Calculated properties

r²SCAN+U+rVV10 gives LiMo₂O₄ [Imma, orthorhombic] a ΔEf of -2.02 eV/atom.
r²SCAN+rVV10 gives Ag3Hg2In3Te8 [P-4] a ρ of 6.43 g/cc, a decomposition energy (negative if stable) of 3 meV atom⁻¹ and an E_coh of 2.72 eV/atom.
DFT (r2SCAN) predicts that a (151)-oriented MnPt₄ surface [Cmmm, orthorhombic] has a WF of 5.26 eV.
DFT (r2SCAN) predicts that a (110)-oriented Mo₃Si₄ surface [I4/mmm, tetragonal] has a WF of 4.46 eV.
DFT (r2SCAN) gives Ba₄Cd [I4/mmm, tetragonal] a ρ of 3.96 g/cc, an E_coh of 2.00 eV/atom and a D(EF) of 0.78 per eV per atom.
r²SCAN+rVV10 gives P4N4F8 [P21/c] a calculated band gap of 6.01 eV.
AFQMC on the volume (with the RPA's size correction) gives CaGe₄O₉ [C2, monoclinic] a V_AFQMC of 13.86 A^3/atom, an AFQMC volume correction of 0.1 % and a B0 (AFQMC) of 104.9 GPa.
the RPA on formation and cohesion (on r²SCAN's orbitals) gives magnesium pyrosulfate [P-1, triclinic] an atomisation energy per atom within the random phase approximation (RPA) of 4.17 eV/atom and an ACFDT-RPA formation energy of -1.77 eV/atom.
PBEsol+DMFT at 600 K with a fixed double counting, paramagnetic predicts that V₈Ga [I4/mmm, tetragonal] has a paramagnetic DMFT band gap of 0.0 eV, a DMFT mass enhancement of 1.32, a Sommerfeld constant per formula unit calculated within DMFT of 37.5 mJ/(mol K²), a largest equal-time local moment along one axis in DMFT of 1.93 μB and a max. long-lived local moment mz (DMFT, PM phase) of 0.31 μB.
DFT (r2SCAN) gives monoclinic cobalt metagermanate a calculated minimum direct band gap of 1.03 eV.
DFT (r2SCAN) gives elpasolite Rb2NaAlF6 [Fm-3m] a G of 30 GPa and a Young's modulus of elasticity of 75 GPa.
DFT (r2SCAN) gives a (01-12)-oriented Ag₆NiF₁₂ surface [R-3, rhombohedral] a specific surface energy of 0.41 J/m².
DFT (r2SCAN) predicts that Hf4Co2In4Sn [P2/m] has a largest local moment of 1.05 μB, a magnetic polarization J of 0.00 T, a spin polarization ratio at the Fermi energy (absolute value) of 0.00 % and an energy by which FM order is favored over the best competing order of -35 meV per magnetic atom.
DFT (r2SCAN) predicts that a (0001)-oriented Mo₂Mn₃Si surface [P6₃/mmc, hexagonal] has a specific surface energy of 2.62 J/m².
When BaNi2P2 (I4/mmm) is measured, the superconducting temperature is 3 K. isotropic Eliashberg theory in r²SCAN predicts that BaNi₂P₂ [I4/mmm, tetragonal] has an isotropic Eliashberg Tc (r2SCAN) of 3.4 K.
DFT (r2SCAN) predicts that a (331)-oriented Co₂AlSi surface [Fm-3m, cubic] has a WF of 4.56 eV.